Simulation summary

With PET-MAD-S 1.6 (machine-learned potential), we obtain for Ag2AuCu5 (Cmmm, #65) a volume per atom of 14 Å3/atom.
With r2SCAN+SOC, we obtain for LuAgTe2 (P-3m1, #164) a volume per atom of 28 Å3/atom.
Calculations on CsRbCdNiF6 (F-43m, #216) with B1WC (remark: not the ground state) yield a volume per atom of 15 Å3/atom.
Calculations on Cu2HfSe2Te (C2/m, #12) with HSE06 yield a volume per atom of 24 Å3/atom.
With PBEsol, we obtain for NiAl2 (Fm-3m) a volume per atom of 15 Å3/atom.
With SevenNet-0 (machine-learned potential), we obtain for ThCr2Si2-type LaCo2P2 (I4/mmm, #139) a volume per atom of 16 Å3/atom.
With HSE06, we obtain for Sr2BiI (R-3m, #166) a volume per atom of 42 Å3/atom.
Calculations on Sc2PdZn6 (C2/m, #12) with r2SCAN yield a volume per atom of 16 Å3/atom.
Calculations on NiCo2Pt (P3m1, #156) with EAM (force field) yield a volume per atom of 12 Å3/atom.
Calculations on Mn7CrCo (Fmm2, #42) with PBEsol yield a volume per atom of 10 Å3/atom.
With PBEsol, we obtain for CeCoGeH (P4/nmm, #129) a volume per atom of 14 Å3/atom. Measurements on it find a volume of 15.78 Å³/atom (diffraction).
Calculations on BaPdGe2 (R-3m, #166) with PET-OMAD-S (machine-learned potential) yield a volume per atom of 23 Å3/atom.
Calculations on Ir8Rh (I4/mmm, #139) with r2SCAN yield a volume per atom of 14 Å3/atom.
With PBEsol, we obtain for Nb2CuC MAX phase a volume per atom of 14 Å3/atom.
Calculations on La6Ru2Zn (C2/m, #12) with PBEsol yield a volume per atom of 26 Å3/atom.
With r2SCAN, we obtain for Ta3Ir2PdGaAl2 (Amm2) a volume per atom of 16 Å3/atom.